Calculated properties

Q: What does r2SCAN+rVV10 give for ordered Cs0.5Li0.5BeI1.5Br0.5Cl [P1]?
A: The density is 3.75 g/cm³, the energy above competing phases is 29 meV/atom and the cohesive energy is 3.27 eV/atom.

Task: estimate the r2SCAN result for Bi3Po2Te2 [R-3m].
Answer: resistivity at 300 K 73.5 μΩ cm

Task: estimate the r2SCAN+rVV10 result for Na3S3SbSe [R3c].
Answer: static dielectric constant 10.1

Task: estimate the r2SCAN result for Ca2LuS3 [P-3m1].
Answer: net magnetic moment 0.00 μB per atom

Q: What does r2SCAN give for Hf5C4Cl2 [P-3m1]?
A: The ratio of the second-greatest to the greatest of the three principal plasma energies is 1, the share of sunlight that a flat surface absorbs is 56 %, the transmittance of daylight through a film 200 nm thick is 2 %, the plasmonic quality −ε1/ε2 at 555 nm is 0.00, the reflectance at 555 nm is 24 % and the contrast of the reflectance between polarisations at 555 nm is 7 points.

Q: What does r2SCAN give for Ag2AuP6Sn5 [P-3m1] (remark: without scattering by electrons; metallic, and in good metals electrons carry most of the heat; the lattice part leaves out scattering by electrons, so may be too high)?
A: The lattice thermal conductivity along a at 300 K by the Boltzmann equation in r2SCAN is 0.99 W/(m K), the lattice thermal conductivity along b at 300 K by the Boltzmann equation in r2SCAN is 0.99 W/(m K), the lattice thermal conductivity along c at 300 K by the Boltzmann equation in r2SCAN is 0.70 W/(m K), the mean lattice thermal conductivity with one isotope of each element at 300 K by the Boltzmann equation in r2SCAN is 0.90 W/(m K) and the lattice thermal conductivity in its best direction at 300 K by the Boltzmann equation in r2SCAN is 0.99 W/(m K).

Q: What does HSE06 give for BeI12Lu6 [R-3]?
A: The frequency of the strongest infrared line in HSE06 is 499 cm⁻¹, the strength of the strongest infrared line in HSE06 is 2859 km/mol per formula unit, the strength per volume of all the infrared lines in HSE06 is 7.71 km/mol per Å³, the share of the strongest infrared line in the strength of all, in HSE06 is 51 % and the highest vibration at Γ, without the longitudinal shift, in HSE06 is 516 cm⁻¹.

Task: estimate the r2SCAN+U result for Nb3O5V [P-1].
Answer: formation energy -2.49 eV per atom

Task: estimate the HSE06 result for CeO8Pd6 [Fm-3m].
Answer: calculated band gap 2.48 eV

Task: estimate the r2SCAN+U result for CuO6OsRb2 [I4/mmm].
Answer: density 6.20 g/cm³

Q: What does r2SCAN give for Al4C11Zr8 [P63/mmc]?
A: The volume is 12.4 Å³ per atom.

Task: estimate the r2SCAN, of the electrons alone, at long wavelengths result for Al2GaLa4O12Sc [R-3].
Answer: birefringence 0.045 and refractive index 2.129

Q: What does HSE06, with r2SCAN's spin-orbit correction give for AsCdGaS [R3m] (wavelength: 530, thickness: 600, diameter: 10, bias: 0.5, gap: HSE06, bands: semilocal, electron mobility: 1200, hole mobility: 31) (remark: with an input set by hand)?
A: The calculated band gap in the photodiode is 1.38 eV.

Q: What does r2SCAN give for the (100) facet of CuScSn [F-43m]?
A: The surface energy is 1.46 J/m².

Q: What does r2SCAN+rVV10 give for the (0001) facet of BP [P63/mmc]?
A: The ionization potential is 5.34 eV.

Q: What does r2SCAN give for Cd4Sn3 [R-3m]?
A: The density is 7.65 g/cm³, the cohesive energy is 1.86 eV/atom and the states at Fermi level is 0.404 per eV per atom.

Task: estimate the r2SCAN result for pyrite-type GeN2.
Answer: bulk modulus 274 GPa
In the lab, it shows a bulk modulus of 284 GPa.

Task: estimate the Boltzmann equation in r2SCAN, with Mg's mass set to 9 result for GeMgN2 [I-42d] (temperature: 300, mass of: Mg, mass: 9.0).
Answer: mean lattice thermal conductivity at 300 K by the Boltzmann equation in r2SCAN, with one element's mass changed 73.35 W/(m K), lattice thermal conductivity in its best direction at 300 K by the Boltzmann equation in r2SCAN, with one element's mass changed 82.70 W/(m K), lattice thermal conductivity in its worst direction at 300 K by the Boltzmann equation in r2SCAN, with one element's mass changed 68.68 W/(m K), ratio of the best direction's lattice thermal conductivity to the worst's at 300 K by the Boltzmann equation in r2SCAN, with one element's mass changed 1.20, mean lattice thermal conductivity with one isotope of each element at 300 K by the Boltzmann equation in r2SCAN, with one element's mass changed 86.36 W/(m K) and mean width of the phonons, as a share of their frequency, at 300 K by the Boltzmann equation in r2SCAN, with one element's mass changed 0.25 %

Q: What does r2SCAN give for CdCuDy [P-62m]?
A: The formation energy is -0.33 eV per atom.

Task: estimate the r2SCAN result for ordered Na0.5Li0.5C6 [P-6m2].
Answer: shear modulus 111 GPa and Young's modulus 266 GPa

Q: What does r2SCAN give for the (11-20) facet of CdK6Pb6Tl6 [R-3] (remark: may be polar)?
A: The surface energy is 0.25 J/m².

Task: estimate the r2SCAN result for the (110) facet of Co3Ge4Si3 [Im-3m] (spin-restricted).
Answer: surface energy 1.17 J/m²

Q: What does r2SCAN+U give for CuHoO3 [Pnma]?
A: The density is 7.61 g/cm³ and the energy above competing phases is 107 meV/atom.

Task: estimate the HSE06 result for Al6C5 [R-3c].
Answer: formation energy 0.47 eV per atom

Q: What does r2SCAN give for B4W3 [P-4m2]?
A: The formation energy is -0.24 eV per atom.

Q: What does r2SCAN give for the (11-20) facet of AsCaLiO4 [P31c]?
A: The surface energy is 0.96 J/m².

Task: estimate the r2SCAN result for GaMg3N [Pm-3m].
Answer: calculated band gap 0.00 eV

Task: estimate the HSEsol result for CsHgBSe3 [Cmcm] (remark: without LO-TO splitting).
Answer: highest zone-center phonon frequency 809 cm⁻¹

Task: estimate the r2SCAN+rVV10 result for the (100) facet of NaNbO5Si [P21/c].
Answer: surface energy 1.23 J/m²

Task: estimate the r2SCAN result for ordered Ge0.75Si0.25 [P3m1].
Answer: shear modulus 60 GPa and Young's modulus 142 GPa

Task: estimate the Meep, on r2SCAN with the gap of HSE06 result for KTaSb2O6 [Pmm2].
Answer: wire grid's extinction ratio at 193 nm 41.1 dB and wire grid's transmittance at 193 nm 26 %

Task: estimate the r2SCAN result for the (100) facet of orthorhombic FeGdO3.
Answer: surface energy 1.37 J/m²